Computed values

formula & symmetry & case & functional & remark & result & experiment \\
\hline
Al2AsPO8 & No. 82 & neutral aluminum-site vacancy, supercell size: 24 atoms & AM05 & - & calculated widest gap near the Fermi level 2.978 eV; calculated gap between filled and empty levels 0.179 eV & - \\
Al2GaN3 & No. 156 & neutral aluminum-site vacancy (site 1 of 4), supercell size: 48 atoms & PBEsol & - & calculated widest gap near the Fermi level 1.603 eV; calculated gap between filled and empty levels 0.039 eV & Al2GaN3 (alloy, P63mc): band gap = 4.87 eV (film, optical transmittance and reflectance) \\
AlGa2InO6 & No. 146 & neutral oxygen-site vacancy (site 1 of 2), supercell size: 40 atoms & PBEsol & - & calculated widest gap near the Fermi level 2.058 eV; calculated gap between filled and empty levels 2.058 eV & - \\
zinc-blende ZnS & - & copper dopant on a zinc site, 25% Cu doping & revPBE+D3 & doubtful: the cells may be in different spin or electronic states, so their differences needn't come from the stated change & calculated widest gap near the Fermi level 2.337 eV & undoped ZnS (zincblende, F-43m): band gap = 3.54 eV (300 K, direct) \\
SnSSe & No. 156 & - & LDA & - & calculated widest gap near the Fermi level 0.504 eV; calculated gap between filled and empty levels 0.504 eV & SnSSe (alloy, P-3m1): band gap = 1.59 eV (nanostructure, diffuse reflectance) \\
ordered CdSe0.5Te0.5 & No. 160 & - & PBE+D3(BJ) & - & calculated widest gap near the Fermi level 0.240 eV; calculated gap between filled and empty levels 0.240 eV & - \\
ScGaN2 & R-3m & - & HSE06 & - & calculated widest gap near the Fermi level 2.668 eV; calculated gap between filled and empty levels 2.668 eV & - \\
W2SSeTe2 & No. 156 & - & rev-vdW-DF2 & - & calculated widest gap near the Fermi level 0.447 eV; calculated gap between filled and empty levels 0.447 eV & - \\
Cu6As2P3Br3 & No. 146 & - & PBE & - & calculated widest gap near the Fermi level 0.584 eV; calculated gap between filled and empty levels 0.584 eV & - \\
GeS & - & neutral sulfur-on-germanium antisite in a sheet, supercell size: 32 atoms & HSE06@PBE & - & calculated widest gap near the Fermi level 2.319 eV; calculated gap between filled and empty levels 2.319 eV & - \\
InGa3Te4 & P3m1 & - & HSE06@PBE & - & calculated widest gap near the Fermi level 0.677 eV; calculated gap between filled and empty levels 0.677 eV & - \\
Hf2N2ClBr & No. 160 & neutral hafnium-site vacancy (site 2 of 2), supercell size: 24 atoms & HSE06 & - & calculated widest gap near the Fermi level 1.094 eV; calculated gap between filled and empty levels 1.015 eV; net spin moment of the cell 4 μB; largest spin moment on one atom 0.545 μB & - \\
Al2GaIn3P6 & No. 115 & neutral indium-on-aluminum antisite, supercell size: 24 atoms & r2SCAN+D3(BJ) & - & calculated widest gap near the Fermi level 1.665 eV; calculated gap between filled and empty levels 1.665 eV & - \\
CoCl2 & No. 122 & indium dopant on a cobalt site, 1/10 substitution & PBE & - & calculated widest gap near the Fermi level 0.672 eV; calculated gap between filled and empty levels 0.259 eV & undoped CoCl2 (R-3m): optical gap = 3.35 eV (single crystal, charge-transfer absorption edge) \\
Mg2NCl & No. 166 & - & PBE0@PBE & - & calculated widest gap near the Fermi level 4.373 eV; calculated gap between filled and empty levels 4.373 eV & - \\
As4P3Cl3 & Pc & - & PBE+D3(BJ) & - & calculated widest gap near the Fermi level 0.721 eV; calculated gap between filled and empty levels 0.721 eV & - \\
ordered ZnS0.6Se0.4 & No. 8 & neutral sulfur-on-selenium antisite (site 2 of 2), supercell size: 30 atoms & HSE06@PBE & - & calculated widest gap near the Fermi level 2.438 eV; calculated gap between filled and empty levels 2.438 eV & - \\
Sn2GeSi3N8 & No. 6 & - & HSE06@PBE & - & calculated widest gap near the Fermi level 3.307 eV; calculated gap between filled and empty levels 3.307 eV & - \\
rutile NiF2 & P42/mnm & - & PBE & - & calculated widest gap near the Fermi level 1.327 eV; calculated gap between filled and empty levels 1.327 eV & band gap = 9.0 eV \\
BP & R-3m & - & GFN1-xTB (tight binding) & - & calculated widest gap near the Fermi level 1.295 eV; calculated gap between filled and empty levels 1.295 eV & BP (zinc blende, F-43m): band gap = 2.0 eV \\
Ga2BP3 & No. 6 & - & PW91 & - & calculated widest gap near the Fermi level 0.860 eV; calculated gap between filled and empty levels 0.860 eV & - \\
ordered Ge0.5Sn0.5I2 & - & silver dopant on a tin site in a sheet, 25% Ag doping & LDA & - & calculated widest gap near the Fermi level 1.923 eV; calculated gap between filled and empty levels 0.000 eV & - \\
inverse spinel SnMg2O4 & No. 74 & aluminum dopant on a magnesium site (4-fold site), 1/8 substitution & PBE & - & calculated widest gap near the Fermi level 2.135 eV; calculated gap between filled and empty levels 0.000 eV & - \\
SnAl6ZnN8 & No. 6 & neutral nitrogen-site vacancy (site 2 of 6), supercell size: 32 atoms & LDA & - & calculated widest gap near the Fermi level 2.301 eV; calculated gap between filled and empty levels 0.000 eV & - \\
CdLi3Na3Br8 & No. 12 & - & PBE0 & - & calculated widest gap near the Fermi level 5.348 eV; calculated gap between filled and empty levels 5.348 eV & - \\
AlGa4InN6 & No. 156 & neutral indium-on-gallium antisite (site 3 of 4), supercell size: 36 atoms & HSE06@PBE & - & calculated widest gap near the Fermi level 1.994 eV; calculated gap between filled and empty levels 1.994 eV & - \\
ZnGaInO4 & No. 160 & tin dopant on a gallium site, 1/4 substitution & RPBE & - & calculated widest gap near the Fermi level 1.089 eV; calculated gap between filled and empty levels 0.000 eV & undoped ZnGaInO4 (R-3m): band gap = 3.5 eV (single crystal) \\
cubic SrF2 & Fm-3m & - & HSE06 & - & calculated widest gap near the Fermi level 8.995 eV; calculated gap between filled and empty levels 8.995 eV & - \\
Ge2SiN4 & No. 122 & indium dopant on a silicon site, 1/4 substitution & revPBE & - & calculated widest gap near the Fermi level 2.118 eV; calculated gap between filled and empty levels 0.000 eV & - \\
ordered Hf0.5Zr0.5Se2 & - & 2D sheet & r2SCAN & - & calculated widest gap near the Fermi level 0.941 eV; calculated gap between filled and empty levels 0.941 eV & - \\
ordered Mg0.5Zn0.5O & No. 8 & cadmium dopant on a magnesium site (site 2 of 3), 1/6 substitution & PBEsol & - & calculated widest gap near the Fermi level 1.363 eV; calculated gap between filled and empty levels 1.363 eV & Mg0.5Zn0.5O (alloy, P63mc): band gap = 4.5 eV (film) \\
CuPt-ordered GaP0.5As0.5 & No. 160 & - & HSE06@PBE & - & calculated widest gap near the Fermi level 1.797 eV; calculated gap between filled and empty levels 1.797 eV & GaP0.5As0.5 (alloy, F-43m): band gap = 2.0 eV (300 K) \\